DFT results

| Formula | Space group | System | Functional | Remark | Result | experiment |
|---|---|---|---|---|---|---|
| Ge₂TiZr | R-3m | - | revTPSS | - | calculated E_gap 0.00 eV | - |
| WVP2Cl2 | P-6m2 | - | rev-vdW-DF2 | - | volume per atom 16.7 Å3/atom | - |
| BiCaNi₂Sb | P4/nmm | - | PBE | - | volume per atom 21.2 Å3/atom | - |
| CNTi₂V₂ | Pm | - | MS2 | doubtful: it includes the strain energy of another functional's geometry | formation energy -0.88 eV/atom | - |
| SSeTlYb | R3m | - | PBE | doubtful | a 4.178 angstrom; lattice parameter c 20.76 angstrom | - |
| EuGe2-type CaSi2 | P-3m1 | - | vdW-DF | - | D(E) averaged from about 0.2 eV below to about 0.2 eV above E_F 0.141 states/eV per atom; E − E(R-3m) 21.84 meV/atom | - |
| HfSn₂Te₈Zr | - | 2D slab, biaxially strained in plane by +0.75% | PET-OMat-S (machine-learned potential) | - | E_strained − E_unstrained 0.764 meV/atom; mean normal membrane stress (tension positive) 0.334 N/m | - |
| CaCs₅P₃Sr | I-4m2 | - | revPBE+D3(BJ) | doubtful: the gap is so narrow that the bands may be inverted | effective mass of electrons 0.42 mₑ | - |
| Br₆Mg₂Sn | - | 2D slab, biaxially strained in plane by -0.8% | PBE | - | ionization potential (IP) 6.30 eV | - |
| Ge₃Si₃Sn₂ | Pm | under biaxial strain of +1.2% in the (001) plane | MS2 | - | calculated E_gap 0.00 eV | - |
| cubic perovskite BaO₃Ti | - | +0.5% [110] uniaxial strain | r2SCAN | - | effective mass of electrons 0.64 mₑ | unstrained BaO3Ti (P4mm): electron mass 6.5 m_e |
| Mo₂SSe₃ | - | 2D slab | PBE | - | avg. NN distance r_NN 2.477 angstrom; distance between the outermost atomic planes 3.395 angstrom; a 3.285 angstrom; lattice parameter b 5.686 angstrom; avg. NN distance at the Mo site (6 neighbors) 2.510 angstrom | - |
| Au | - | - | PBEsol | - | mass per unit volume 18.92 g/cm³; avg. NN distance r_NN 2.902 angstrom; a 4.104 angstrom; avg. NN distance at the Au site (12 neighbors) 2.902 angstrom | density 19.32 g/cm³ (fcc, 273 K), a = 4.07 Å (face-centered cubic, 293 K, printed as angstrom, possibly old kX scale) |
| C₅MoW₄ | Cm | 5 GPa | r2SCAN | - | volume per atom 10.3 Å3/atom | - |
| HfTiI8 | P2 | - | PBE | doubtful | effective mass of electrons 2.32 mₑ | - |
| cubic F₂Sr | Fm-3m | - | PBEsol+D3(BJ) | - | G_VRH 38.50 GPa; Young's modulus (Voigt–Reuss–Hill average) 100.3 GPa; C11 141.5 GPa; C12 55.88 GPa; C44 35.86 GPa | shear modulus 34.91 GPa (fluorite, 295 K, Hill average of single-crystal constants, ultrasonic pulse), Young's modulus 88 GPa (298 K), C11 123.5 GPa (fluorite, single crystal, 300 K, ultrasonic), C12 44.6 GPa (at room temperature, on a single crystal), C44 31.28 GPa (fluorite, single crystal, 300 K, ultrasonic) |
| BaHf₂O₆Sr | Amm2 | - | HSE06@PBE | - | calculated smallest direct gap 5.717 eV | - |
| Cl₁₂Cs₄HfTi | R-3m | 2 GPa | HSEsol | - | calculated E_gap 3.62 eV | - |
| PtTa2P3F3 | Cm | - | LDA | doubtful: it includes the strain energy of another functional's geometry | formation energy -1.32 eV/atom | - |
| BGa₂Ni₃Ti₃ | Amm2 | - | PBEsol | - | D(E) averaged from about 0.2 eV below to about 0.2 eV above E_F 0.741 states/eV per atom | - |
| AlIn₂P₂Sb | Imm2 | -1% [001] uniaxial strain | PBEsol | - | hole effective mass m_h* harmonically averaged over directions 0.108 mₑ; E_strained − E_unstrained 0.457 meV/atom; stress along the uniaxial loading direction (positive for tension) -0.535 GPa | - |
| ScCu2InO4 | C2/m | +3% biaxial strain in the (010) plane | PBEsol | - | E_strained − E_unstrained 20.53 meV/atom; ⟨σ_∥⟩ (tension positive) 8.297 GPa | - |
| Si₂TiZr | Pmn2₁ | under biaxial strain of -2.4% in the (001) plane | PBE | - | D(E) averaged from about 0.2 eV below to about 0.2 eV above E_F 0.309 states/eV per atom; E_strained − E_unstrained 20.57 meV/atom; ⟨σ_∥⟩ (tension positive) -8.275 GPa | - |
| GeO₆SnZn₂ | R3 | - | rigid-ion Morse (force field) | - | volume per atom 10.2 Å3/atom | - |